r²SCAN run on GaAlBP₃ (space group #156) finished: calculated band-gap energy = 1.25 eV
PBE0 run on Au2CdSiTe4 (space group I-42m), on the lattice of Au2ZnSiTe4 finished: calculated band-gap energy = 1.12 eV
evGW0@PBEsol run on Al₃Sb₂As (space group #8) finished: calculated band-gap energy = 1.38 eV
mBEEF run on Mg₂HfPt₃ (space group #123) finished: calculated band-gap energy = 0.00 eV
GGA-PBEsol run on MoCr₇ (space group #139) finished: calculated band-gap energy = 0.00 eV
HSE run on CuYTe₂ (space group #122), lattice parameters set to CuInTe₂ values finished: calculated band-gap energy = 1.89 eV; vs experiment: unstrained CuYTe2 (low-temperature trigonal, P-3m1): band gap 0.6 eV (ceramic)
GLLB-SC run on Li4Se3S (space group P3m1), +3.6% shear strain between [0001] and [11-20] finished: calculated band-gap energy = 1.20 eV
PBE0 run on Ba₃Be₃AsP₂H₃ (space group #146) finished: calculated band-gap energy = 2.79 eV
r²SCAN run on NaBiSSe (space group R3m) finished: calculated band-gap energy = 1.67 eV
HSE12 run on Cs₂La₂SSe₃ (space group #156) finished: calculated band-gap energy = 3.28 eV
HSE run on ScZnAlO₄ (space group #74) finished: calculated band-gap energy = 5.17 eV
DD-RSH-CAM run on Na₂Bi₂O₂SSe (space group #99), uniaxial [001] strain of -0.75% finished: calculated band-gap energy = 1.91 eV
SOGGA run on BaCu₂AsP (space group #107), lattice parameters set to BaRh₂AsP values finished: calculated band-gap energy = 0.00 eV
TASK run on Cd₄MgS₄Se (space group #160), +2.4% biaxial strain in (112̄0), no Poisson relaxation finished: calculated band-gap energy = 2.20 eV
evGW0@r²SCAN run on InGaAl₂N₄ (space group #121), (001)-plane biaxial strain: -2.4% finished: calculated band-gap energy = 3.46 eV
DD-r²SCANH run on magnesium selenide (space group #129) finished: calculated band-gap energy = 3.74 eV; vs experiment: MgSe (zinc blende, F-43m): band gap 4.05 eV (300 K)
GGA-PBEsol run on TiMo₃Si₂C₆ (space group #156), uniaxial [0001] strain of -1.5% finished: calculated band-gap energy = 0.00 eV
PBEsol+DMFT run on MnPd₅ (space group #189) (remark: not the ground state) finished: calculated band-gap energy = 0.00 eV
HISS run on Ag2CuAsO4 (space group P1) finished: calculated band-gap energy = 1.58 eV
GGA-PBEsol run on SrBi₂SnO₆ (space group #146), under an applied pressure of 4 GPa finished: calculated band-gap energy = 2.91 eV
GW (G0W0 from PBE) run on HfSn₂S₅Se (space group #8) finished: calculated band-gap energy = 1.34 eV
HSE run on Ti₂Rh₄SiGe (space group #65), +1.5% biaxial strain in (001), no Poisson relaxation finished: calculated band-gap energy = 0.00 eV
evGW@r²SCAN run on Ba₂TlInBr₅Cl (space group #1), lattice parameters set to Sr₂TlInBr₅Cl values finished: calculated band-gap energy = 5.37 eV
WC run on Y₆Al₂C (space group #225) finished: calculated band-gap energy = 0.00 eV
HSE run on IrWO₅ (space group #107) finished: calculated band-gap energy = 0.00 eV
DSH run on Li2AlIrO4 (space group P2/m), +2% biaxial strain in the (100) plane, other dimensions held finished: calculated band-gap energy = 4.92 eV
r²SCAN run on wurtzite boron nitride, (112̄0)-plane biaxial strain: -0.5% finished: calculated band-gap energy = 5.69 eV; vs experiment: unstrained BN (phase not stated): band gap 6.4 eV (300 K, indirect)
HSE run on Zn₄Se₂STe (space group #6) finished: calculated band-gap energy = 1.68 eV
HSE12 run on Sb₂S₂Se (space group #166), under an applied pressure of 4.5 GPa finished: calculated band-gap energy = 0.58 eV; vs experiment: Sb2S2Se (alloy, Pnma): band gap 1.42 eV (film, optical transmission)
LDA run on LaPt₂In₂B (space group #123) finished: calculated band-gap energy = 0.00 eV
HSE run on Cu₂ZnCdV₂O₈ (space group #12), +4.5% biaxial strain in (001), no Poisson relaxation finished: calculated band-gap energy = 2.33 eV
B3PW91 run on SrHfIrAl (space group #216) finished: calculated band-gap energy = 1.60 eV